formula, symmetry, system, functional, remark, result, experimental value
KGeAs, R3m, -, r2SCAN50, -, computed band gap 3.00 eV, -
AlB2-type chromium diboride, -, [1-100]–[11-20] shear strain: +0.75%, DFT (PBEsol), -, density of states within about 0.2 eV of the Fermi level 0.861 states/eV per atom; mean Fermi velocity 2.700 10⁵ m/s; spin polarisation near the Fermi level 56.23 %; largest spin moment on one atom 0.544 μB; energy relative to the unstrained cell 0.265 meV/atom; shear stress 1.543 GPa, "CrB2 (P6/mmm): ordered moment 0.5 μB (for Cr, in a cycloidal order, by neutron scattering, on a very thin sample)"
Sn4SiS4Se6, "P3m1, No. 156", -, MGGAC, -, electron effective mass 0.56 electron masses, -
GaAlSb2 (gallium aluminum antimonide), "R3m, No. 160", -, PET-OMAD-S (machine-learned potential), without LO-TO splitting, highest zone-center phonon 323 cm⁻¹, -
YScIn2N4 (yttrium scandium indium nitride), "C2/m, No. 12", -1.2% biaxial strain parallel to (001), r2SCAN+rVV10, -, "energy relative to the unstrained cell 4.199 meV/atom; mean in-plane stress, positive in tension -4.499 GPa", -
CaThI2Br4, "C2, No. 5", -, rev-vdW-DF2, doubtful, hole mass (harmonic mean over directions) 2.220 m_e, -
intermetallic BaPtGaSn2, "I4mm, No. 107", -, PET-OMat-S (machine-learned potential), -, formation energy -0.68 eV per atom, -
B3PAsSb, "Cm, No. 8", -, DFT (PBEsol), -, electron effective mass 0.29 electron masses, -